Calculated properties

cubic Ca6BiSbN2 (Fm-3m) was studied in DFT (LDA), where its bulk modulus equals 62 GPa. rhombohedral bismuth vanadium oxide BiVO3 (R3m) was studied in MACE-MPA-0 (machine-learned potential), where its bulk modulus equals 81 GPa. Experimentally, BiVO3 (Pm-3m) has a bulk modulus of 165 GPa (synchrotron powder XRD on decompression in a diamond anvil cell). LiInTe2 (I-42d) (on the lattice of LiGaTe2) was studied in PET-OMat-S (machine-learned potential), where its bulk modulus equals 36 GPa. Within PET-OMat-S (machine-learned potential), rock-salt YTe (Fm-3m) is found to have a bulk modulus of 60 GPa. When YTe (Fm-3m) is measured, the bulk modulus is 67 GPa (powder, high-pressure energy-dispersive XRD). CoPt3Ni4Si8 (Cm) was studied in SevenNet-0 (machine-learned potential), where its bulk modulus equals 163 GPa. β-HGaO2 (Pmn21) was studied in DFT (PBE), where its bulk modulus equals 126 GPa. rhombohedral ZrAg intermetallic (R-3m) was studied in PET-MAD-S 1.6 (machine-learned potential), where its bulk modulus equals 69 GPa. Within PET-OMAD-S+D3(BJ) (machine-learned potential), YSc4N5 (Immm) is found to have a bulk modulus of 202 GPa.